SnBeP<sub>2</sub>, (110)-oriented film, thickness: approx. 10 Å, indexing: ordered cell, substitution: Sb for outermost P; LDA; ionisation energy 4.80 eV
Pb<sub>2</sub>SSe (P3m1), (11-20) facet, film thickness 10.1 Å; HSE06; ionisation energy 4.76 eV
ZnCd<sub>2</sub>Te<sub>3</sub> (Cmc2<sub>1</sub>), (110) facet, film thickness 4.4 Å; HSE06@PBE; ionisation energy 6.12 eV
delta-gallium(II) selenide (P6<sub>3</sub>mc), free-standing 2D crystal, 1 ML; HSE06@PBE; ionisation energy 6.30 eV [experiment: GaSe (P-6m2): ionisation energy 5.4 eV (ultraviolet photoemission in ultrahigh vacuum)]
HfSnN2Cl2, sheet; BLYP; ionisation energy 7.01 eV
GaIn<sub>3</sub>N<sub>4</sub> (R3m), (11-20) facet, film thickness 8.6 Å; PBEsol+D3; ionisation energy 5.06 eV
1T-SnSe2 (P-3m1), sheet, 1 layer; HSE03; ionisation energy 6.38 eV
copper indium diselenide (CuInSe<sub>2</sub>) (R3m), (11-20) facet, film thickness 6.2 Å; PBE; ionisation energy 4.92 eV [experiment: CuInSe2 (I-42d): ionisation energy 5.65 eV (single crystal, (011) face, photoelectron spectroscopy)]
SnGeSi<sub>4</sub> (Imm2), (010) facet, 6.0 Å thick hydrogen-passivated film; WC; ionisation energy 4.15 eV
In<sub>5</sub>As<sub>2</sub>Sb<sub>3</sub> (R3m), (11-20) facet, film thickness 6.7 Å; r2SCAN; ionisation energy 4.94 eV
SnGeN<sub>2</sub> (Ima2), (010) facet, film thickness 7.8 Å; PBE0@PBE; ionisation energy 5.30 eV
GaAlP2 (R3m), (11-20) surface, 3.9 Å film; HSE06@PBE; ionisation energy 6.31 eV